DFT results

- tetragonal UCoGe3 [I4mm]: r2SCAN meta-GGA volume 17.7 Å³/atom
- orthorhombic RbSi3P3 [Cmc2_1]: r²SCAN+rVV10 volume 24.3 Å³/atom
- orthorhombic Na2MoO4 (sodium molybdate) [Pnma]: DFT (PBEsol) volume 15.4 Å³/atom [experimental value: Na2MoO4 (Fd-3m): volume = 13.50 Å³/atom (298 K, diffraction)]
- rhombohedral K2TiTeO6 [R3]: r2SCAN meta-GGA volume 14.7 Å³/atom
- cubic Ce4Rh3 [I-43d]: DFT (PBE) volume 23.6 Å³/atom
- cubic ZrCu2Zn [Fm-3m]: DFT (PBE) volume 15.0 Å³/atom [experimental value: volume = 14.75 Å³/atom (diffraction)]
- tetragonal TmAgPo2 [P-42_1m]: r²SCAN+rVV10 volume 30.4 Å³/atom
- monoclinic TlBiCl6 [C2/m]: optB88-vdW volume 29.3 Å³/atom
- trigonal Co2GaGe2 [P-3m1]: DFT (PBE) volume 14.0 Å³/atom
- AgNbO(SeO3)2 [Cmcm]: HSE06+D3 volume 13.7 Å³/atom [experimental value: volume = 14.10 Å³/atom (293 K, diffraction)]
- orthorhombic AlTh2GeTe2 [Immm]: r2SCAN meta-GGA volume 27.6 Å³/atom
- rhombohedral cesium germanium tribromide [R3m]: r²SCAN+rVV10 volume 34.8 Å³/atom
- tetragonal AuO2 (gold dioxide) [P4_2/mnm]: r2SCAN meta-GGA volume 11.8 Å³/atom
- TiOF2 [C2]: r²SCAN+rVV10 volume 12.3 Å³/atom
- SrLuPd2 [Fm-3m]: r2SCAN meta-GGA volume 22.2 Å³/atom
- hexagonal HfCu4In [P6_3mc]: r2SCAN meta-GGA volume 14.4 Å³/atom
- tetragonal YNi4As2 [P4_2/mnm]: r2SCAN meta-GGA volume 13.9 Å³/atom
- trigonal BeTiN2 [P-3m1]: r²SCAN+rVV10 volume 9.5 Å³/atom
- NbNi3 [Pmmn]: DFT (PBE) volume 12.4 Å³/atom [experimental value: volume = 12.44 Å³/atom (diffraction)]
- NaAg3S2 [Fd-3m]: r2SCAN meta-GGA volume 19.9 Å³/atom [experimental value: volume = 19.66 Å³/atom (diffraction)]
- trigonal Ac2ThN2 [P-3m1], no spin: r2SCAN meta-GGA volume 24.6 Å³/atom
- AcRuSi3 [I4mm]: r2SCAN meta-GGA volume 19.0 Å³/atom
- cubic Rb2Ba2Te3 [I2_13]: r2SCAN meta-GGA volume 42.3 Å³/atom
- NaLi4H5 [I4/m]: DFT (PBEsol) volume 9.1 Å³/atom
- ThTeF2 [R3m]: r²SCAN+D4 volume 20.6 Å³/atom
- orthorhombic Os3IrB4 [Amm2]: r2SCAN meta-GGA volume 10.4 Å³/atom
- monoclinic BaCu5S4 [Cm]: r2SCAN meta-GGA volume 18.9 Å³/atom
- triclinic Ta5B12H [P1], no spin: r2SCAN meta-GGA volume 8.9 Å³/atom
- hexagonal Zr3N4 (zirconium(IV) nitride) [P6_3/m]: r2SCAN meta-GGA volume 15.0 Å³/atom [experimental value: Zr3N4 (I-43d): volume = 10.94 Å³/atom (diffraction)]
- rhombohedral Ba2Be3B2O8 [R32]: r2SCAN meta-GGA volume 10.7 Å³/atom
- LaOs4B4 [P42/n]: r2SCAN meta-GGA volume 12.9 Å³/atom
- tetragonal SmRuSi [P4/nmm]: r2SCAN meta-GGA volume 20.0 Å³/atom [experimental value: volume = 19.50 Å³/atom (diffraction)]